DFT results

[DFT-r2SCAN] PdSi2 in Fm-3m: volume = 16 Å³ per atom
[PET-MAD-S 1.6 (machine-learned potential)] Ti2Si in I4/mcm: volume = 16 Å³ per atom
[DFT-PBEsol] CdO in Fm-3m: volume = 13 Å³ per atom [measured: volume 12.94 Å³/atom (diffraction)]
[r2SCAN+D3(BJ)] CaMgS2O8 in R-3: volume = 11 Å³ per atom
[DFT-PBEsol] SnZrSi2O7 in C2: volume = 13 Å³ per atom
[DFT (LDA)] AlZn3GaSe6 in R3m: volume = 22 Å³ per atom
[DFT-r2SCAN] Na3HF2 in P-3m1: volume = 13 Å³ per atom
[r2SCAN+rVV10+SOC] TaRhIr2 in P4/mmm: volume = 15 Å³ per atom